First-principles data

Calculations on KYSe2 (space group R-3m, #166) with evGW0@r2SCAN yield a theoretical band gap of 3.58 eV.
With HISS, we obtain for MnCo2Mg3 (space group P4/mmm, #123) (cell parameters taken from MnCo2Tl3) a theoretical band gap of 0.00 eV.
Calculations on La2Ir4GeSi3 (space group P-4m2) with DFT (LDA) yield a theoretical band gap of 0.00 eV.
With DFT (LDA), we obtain for silicon dioxide (SiO2) (space group C2/m, #12) a theoretical band gap of 6.20 eV. When SiO2 (P3221) is measured, the optical gap is 8.5 eV (the onset of absorption, not the exciton's peak, at 80 K, by optical absorption, on a single crystal).